formula  space group  system  theory  result
HgInGaSnP₄  I-4  -  HSEsol  net magnetic moment 0.00 μB per atom
Be₄SeS₃  Pmn2₁  -  r2SCAN  volume 15.1 Å³ per atom
Ni₁₁V₈O₃₂  P-1  -  r2SCAN+U  volume 10.8 Å³ per atom
RbLuO₂  R-3m  -  the study of doping limits (r2SCAN, against HSE06's band edges)  p-type doping limit above the valence-band top 0.23 eV; n-type doping limit below the conduction-band bottom 1.47 eV
Zr4C3Te2  P63/mmc  -  r2SCAN  net magnetic moment 0.00 μB per atom
Sr₂Ca₂Be₃(SO₄)F₁₂  P-4m2  -  a hybrid's calculation of manganese's light (HSE06 ΔSCF on r2SCAN+U's structure, scaled to measurement)  energy of Mn²⁺'s emission 2.68 eV
LiFe₂Ir₄Ga  P4/mmm  -  r2SCAN  bulk modulus 230 GPa
Hf4NbC4N  I4/m  dilute Cu solute  r2SCAN  heat of solution of Cu 2.82 eV; heat of solution of Cu at saturation 2.82 eV; change of volume by one atom of Cu 1.0 Å³; excess of the heat at saturation over that from the element 0.00 eV